r²SCAN predicts that TiReO₄ (No. 109) has a computed band gap of 0.0 eV.
HSE06 predicts that BiPaNpO₆ (No. 156) has a computed band gap of 3.1 eV.
HSE06 predicts that Y₂HgS₄ (No. 119) has a computed band gap of 1.3 eV.
HSE06 gives Sr2MgOsO6 (I4/m) a computed band gap of 0.9 eV.
r2SCAN+rVV10 predicts that GeSe₃S (No. 4) has a computed band gap of 1.1 eV.
r²SCAN predicts that Ga₄O₃ (No. 58) has a computed band gap of 0.0 eV.
HSE06 predicts that (NH₄)₂KSiF₇ (No. 19) has a computed band gap of 8.7 eV.
DD-r2SCANH predicts that zircon-type ScPO₄ has a computed band gap of 8.2 eV. Experiment gives it an optical gap of 7.5 eV (powder, exciton peak in VUV luminescence excitation spectrum).
HSE06 predicts that ordered FrNdMg₀.₅Cd₀.₅Po₃ (No. 11) (remark: 4f levels left out) has a computed band gap of 1.8 eV.
r2SCAN+rVV10 predicts that ZnSnO (No. 8) has a computed band gap of 0.0 eV.
r²SCAN predicts that U₃N₅ (No. 14) has a computed band gap of 0.3 eV.
r²SCAN gives NiGe₄ (No. 166) a computed band gap of 0.0 eV.
GW (G0W0@HSE06) gives zinc-blende CdS (start: HSE06) a computed band gap of 2.6 eV. As measured, it has a band gap of 2.5 eV (β, zincblende).
r2SCAN+rVV10 predicts that Cu₄OI₂ (No. 2) has a computed band gap of 0.4 eV.
r²SCAN predicts that ordered AgIn₀.₅Al₀.₅O₂ (No. 58) has a computed band gap of 1.3 eV.
DD-r2SCANH with spin-orbit coupling gives NaLiPdSe₂ (No. 36) a computed band gap of 1.5 eV.